Calculated properties

| Formula | Space group | System | Theory | Result | measured |
|---|---|---|---|---|---|
| MgBeZnAs2 | P3m1 | - | r2SCAN+rVV10 | density 4.63 g/cm^3; E_coh 3.08 eV atom⁻¹ | - |
| BaMnBiH | R-3m | - | r2SCAN+rVV10 | computed bandgap 0.2 eV | - |
| Sb2O3 | P3221 | - | DFT-PBE | density 5.56 g/cm^3; formation energy with respect to competing phases 198 meV atom⁻¹; E_coh 4.04 eV atom⁻¹ | Sb2O3 (phase not stated): cohesive energy 4.0547 eV per atom (0 K); Sb2O3 (valentinite, Pccn): density 5.8 g/cm³ |
| CuGe2O5(OH) | Pmn2_1 | - | r2SCAN+rVV10 | shear modulus 130 GPa; Young's modulus (Y) 323 GPa | - |
| Ti2CN | I4_1/amd | - | DFT-r2SCAN | average volume per atom 10 Å3/atom | - |
| CsLiMg2Bi2 | P-3m1 | - | DFT-r2SCAN | density 5.14 g/cm^3; formation energy with respect to competing phases 31 meV atom⁻¹; E_coh 2.26 eV atom⁻¹ | - |
| FeNbF6 | Fm-3m | - | DFT-PBE | net magnetic moment μ 0.4 Bohr magnetons per atom | - |
| CaLu2Hf4N4S6 | Pm | no spin | DFT-HSE06 | computed Eg^dir 1.41 eV; density 7.37 g/cm^3 | - |
| SnGeTe2 | R-3m | - | r2SCAN+rVV10 | net magnetic moment μ 0.0 Bohr magnetons per atom | - |
| K2CuIO6 | P-3m1 | - | DFT-r2SCAN | average volume per atom 16 Å3/atom | - |
| Ca3Fe2O5Cl2 | I4/mmm | element: Fe | PBEsol+U+V | average linear-response Hubbard U 6.41 eV; average intersite interaction V with the ligands from linear-response theory 1.21 eV; PBEsol+U+V d-orbital weight at the VBM 15 % | - |
| Co2OI2 | I4/mmm | - | r2SCAN+U+rVV10 | density 5.61 g/cm^3; formation energy with respect to competing phases 108 meV atom⁻¹ | - |
| Bi2S3 | R-3m | - | r2SCAN+rVV10 | E_f -0.4 eV atom⁻¹ | Bi2S3 (Pnma): formation enthalpy -34.2 kcal/mol (298 K) |
| SbSiI7 | P-3 | - | r2SCAN+rVV10 | net magnetic moment μ 0.0 Bohr magnetons per atom | - |
| LaGe3 | R-3m | - | DFT-r2SCAN | computed bandgap 0.0 eV | - |
| Ni2ZrGa | R-3m | - | DFT-r2SCAN | average volume per atom 14 Å3/atom | Ni2ZrGa (Fm-3m): volume 14.21 Å³/atom (diffraction) |